Calculated properties

## tetragonal IrO2 (space group P4_2/mnm, no. 136)
PBE results
μ_spin(Ir): 0.00 μ_B

## alpha-Li2IrO3 (space group C2/m, no. 12)
RPBE results
μ_spin(Ir): 0.00 μ_B
measured: ordered moment = 0.4 μB (for Ir, 5.9 K, neutron powder diffraction)